compound; symmetry; experimental value; method; volume at 300 K with vibrations by r2SCAN [Å³ per atom]
LiNi2Ga3; P-3m1; -; r²SCAN, at 300 K with vibrations; 12.48
CoNiBeSi; F-43m; -; r²SCAN, at 300 K with vibrations; 9.83
BaGeF6; R-3m; volume 13.63 Å³/atom (diffraction); r²SCAN, at 300 K with vibrations; 14.12
Li2Si2O5; Ccc2; volume 11.23 Å³/atom (293 K, diffraction); r²SCAN, at 300 K with vibrations; 11.45
KNbS2; P63/mmc; volume 19.65 Å³/atom (diffraction); r²SCAN, at 300 K with vibrations; 20.40
NaAgTe; P4/nmm; -; r²SCAN+rVV10, at 300 K with vibrations; 25.78
VCoB3; Cmcm; volume 7.95 Å³/atom (diffraction); r²SCAN, at 300 K with vibrations; 7.79
Rb2LuSi4O10F; P21/m; volume 15.16 Å³/atom (298 K, diffraction); r²SCAN, at 300 K with vibrations; 15.46
LiRh2P; Fm-3m; -; r²SCAN, at 300 K with vibrations; 11.82
LiScHf2N4; I-4m2; -; r²SCAN, at 300 K with vibrations; 11.33
Ho2CrO6; C2/c; -; r²SCAN, at 300 K with vibrations; 12.16
Y3Cu3Sb4; I-43d; -; r²SCAN, at 300 K with vibrations; 22.20
RhTeBr; Pnma; -; r²SCAN, at 300 K with vibrations; 25.30
GeSi2O6; P21/c; -; r²SCAN, at 300 K with vibrations; 13.17
DyPt3Ga2; P63/mmc; -; r²SCAN, at 300 K with vibrations; 17.23
Ca4TiGe3N8; P-4; -; r²SCAN, at 300 K with vibrations; 13.62
half-Heusler HfIrSb; -; -; r²SCAN, at 300 K with vibrations; 20.96
Na2AuP; Cmcm; -; r²SCAN, at 300 K with vibrations; 21.95
Ir4Zn3Ge; Im-3m; -; r²SCAN, at 300 K with vibrations; 13.72
CsKMg2F6; P4/mmm; -; r²SCAN, at 300 K with vibrations; 14.01
Pa2MoOs3Al8; Cmcm; -; r²SCAN, at 300 K with vibrations; 16.94
AlB2-type MgB2; -; volume 9.68 Å³/atom (diffraction); r²SCAN, at 300 K with vibrations; 9.70
SrHgO2; R-3m; SrHgO2 (P3221): volume 20.14 Å³/atom (diffraction); r²SCAN, at 300 K with vibrations; 20.42
ordered Sn0.75Si0.25; F-43m; -; r²SCAN, at 300 K with vibrations; 31.39
ThPtSi; I41md; -; r²SCAN, at 300 K with vibrations; 21.53
half-Heusler YNiSb; -; volume 20.96 Å³/atom (diffraction); r²SCAN, at 300 K with vibrations; 21.37
TiVRe2; Fm-3m; -; r²SCAN, at 300 K with vibrations; 14.41
Cu2Al2Si3P7; C2; -; r²SCAN, at 300 K with vibrations; 18.69
La4PdTl12; Im-3m; -; r²SCAN, at 300 K with vibrations; 28.26
BaLa2ZnO5; I4/mcm; volume 15.38 Å³/atom (diffraction); r²SCAN, at 300 K with vibrations; 15.58
MgTi2CN2; P-3m1; -; r²SCAN, at 300 K with vibrations; 10.05
PrNi2As2; P4/nmm; -; r²SCAN, at 300 K with vibrations; 16.95